Simulation summary

compound, symmetry, case, functional, remark, result, experimental value
delafossite CuInO2, R-3m, "Er substitutional on In, 1 of 7 replaced", r2SCAN, doubtful, substitution energy -5.30 eV, -
D022 niobium trialuminide, -, "Hf-on-Al substitution (HfAl) (site 1 of 2), 1/27 substitution", MS-B86bl, -, density of states within about 0.4 eV of the Fermi level 0.195 states/eV per atom, -
ZrF4 (zirconium(IV) fluoride), "I4_1/amd, no. 141", -, AK13, -, calculated widest gap near the Fermi level 6.270 eV; calculated gap between filled and empty levels 6.270 eV, -
MnFe2Pt2Ni5, "C2/m, no. 12", "neutral antisite Pt on the Ni sublattice (PtNi) (next to 4 Fe, 3 Mn, 4 Ni and 1 Pt), 30-site supercell, all Δμ = 0 relative to the elemental phases", HSE06, doubtful: it includes the strain energy of another functional's geometry, defect formation energy -0.43 eV, -
(100) BaPtGe3 surface, "I4mm, no. 107", 4.6 Å thick film, PBEsol, -, work function 3.74 eV, -
TiCu2Al, "P4mm, no. 99", "neutral Ti vacancy (VTi) (site 1 of 3), cell size N_atoms = 48", r2SCAN, -, density of states within about 0.4 eV of the Fermi level 0.386 states/eV per atom, -
Zr2Pt2Ga, "C2/c, no. 15", -, PET-OMat-S (machine-learned potential), -, volume 18.2 Å³/atom, -
CoTeBr, "C2/m, no. 12", "2D sheet, 1-layer-thick film", optPBE-vdW, -, electron affinity 4.56 eV, -
(0001) Ni3Ti-type ZrPd3 surface, -, 16.1 Å thick film, r2SCAN, -, work function 4.63 eV, -
Ba2NH (barium hydride nitride), "P-3m1, no. 164", "(11-20) face, 3.9 Å thick film", PBEsol, -, calculated smallest direct gap 0.842 eV, -
La2ScPd4Si3, P-4m2, "neutral Pd vacancy (site 3 of 3), 30-atom cell", HSE06, -, density of states within about 0.4 eV of the Fermi level 0.510 states/eV per atom, -
RuPtNi2, I-4m2, "(100) surface, 3.6 Å film", HSE06, -, work function 4.93 eV, -
NaCl-type stannous selenide, -, -, LDA, -, volume 25.6 Å³/atom, volume = 27.27 Å³/atom (diffraction)
ilmenite-type zinc metagermanate, -, -, r2SCAN, -, hole mass (harmonic mean over directions) 2.030 m_e, -
NbWSSe3, "Pmn2_1, no. 31", "Cl-on-S substitution (ClS), 1/4 substitution", r²SCAN+SOC, -, density of states within about 0.4 eV of the Fermi level 0.352 states/eV per atom, -
Cu4Mg2SiGeSe4S4, Amm2, -, LDA, doubtful: it includes the strain energy of another functional's geometry, energy of mixing from Cu4Mg2SiGeS8 and Cu4Mg2SiGeSe8 in the Amm2 structure 5.132 meV/atom, -